Simulation summary

Li6O2(O2) in C2/m | r²SCAN | formation energy: -1.78 eV/atom
Bi2 O4 Pb1 in R3̄m | GGA-PBE | formation energy: -1.08 eV/atom
Th2PoTe in Fm-3m | r²SCAN+rVV10 | formation energy: -1.10 eV/atom
Ag1 Nb1 S2 in R3̄m | r²SCAN+rVV10 | formation energy: -0.91 eV/atom
B8 Th1 U3 in P6/mmm | GGA-PBEsol | formation energy: -0.52 eV/atom
LiMoN2 in R3m | vdW-DF3-opt2 | formation energy: -0.69 eV/atom; vs experimental value: LiMoN2 (R3): formation enthalpy -390 kJ/mol (high-temperature calorimetry)
Ba2 Na1 O1 in I4/mcm | r²SCAN+rVV10 | formation energy: -1.42 eV/atom
Al4 N10 Zn3 Zr3 in R3m | r²SCAN | formation energy: -1.29 eV/atom
La1 Pb1 Sb1 Te4 in P2/m | r²SCAN | formation energy: -0.76 eV/atom
Ge1 P2 Zn1 in Pmc2₁ | r²SCAN | formation energy: -0.27 eV/atom; vs experimental value: Ge1 P2 Zn1 (I-42d): formation enthalpy -96.7 kJ/mol
Al1 O3 Sb1 in P3̄1m | r²SCAN+rVV10 | formation energy: -2.39 eV/atom
Ni7Cu2Be3Si2 in R-3m | r²SCAN | formation energy: -0.34 eV/atom
O3 Rb4 Te2 in P3m1 | r²SCAN | formation energy: -1.49 eV/atom
Li3Au2I5 in C2221 | r²SCAN | formation energy: -0.85 eV/atom
BaMn2Sb2 in I4/mmm | r²SCAN+rVV10 | formation energy: -0.74 eV/atom
Pb1 Pr1 Rh1 Tl4 in P4/mmm | r²SCAN+rVV10 | formation energy: -0.28 eV/atom
Lu2 O2 Te1 in P3̄m1 | r²SCAN | formation energy: -3.06 eV/atom
Al2 Fe3 Ge3 in P1̄ | r²SCAN | formation energy: -0.03 eV/atom
Ni1 Pt3 Sc4 in Im3̄m | r²SCAN | formation energy: -1.10 eV/atom
Sr5Mg6Hg4P10 in C2/m | r²SCAN | formation energy: -0.89 eV/atom
β-CdC₂O₄ | r²SCAN+rVV10 | formation energy: -1.31 eV/atom
Ba2AcAu3Si3 in P-6m2 | r²SCAN | formation energy: -0.75 eV/atom
KOs2O6 in Fm-3m | GGA-PBEsol | formation energy: -1.22 eV/atom
Bi1 Po1 Th1 in Pnma | r²SCAN+rVV10 | formation energy: -0.78 eV/atom
Bi1 Br6 Y1 in P312 | r²SCAN | formation energy: -1.50 eV/atom
Cu1 Mg2 O5 Ta1 in P31m | r²SCAN | formation energy: -2.62 eV/atom
Ru1 Ta1 V1 in I4mm | r²SCAN | formation energy: -0.33 eV/atom
TaNiPt2 in P21 | r²SCAN | formation energy: -0.64 eV/atom
Rh1 Se5 Ta2 in Cmcm | GGA-PBE | formation energy: -0.73 eV/atom
YZn2Ge2 in I4/mmm | r²SCAN | formation energy: -0.38 eV/atom
Ag1 F5 Ti1 in Immm | r²SCAN | formation energy: -2.96 eV/atom
Rh2 Te3 in R3̄ | r²SCAN | formation energy: -0.43 eV/atom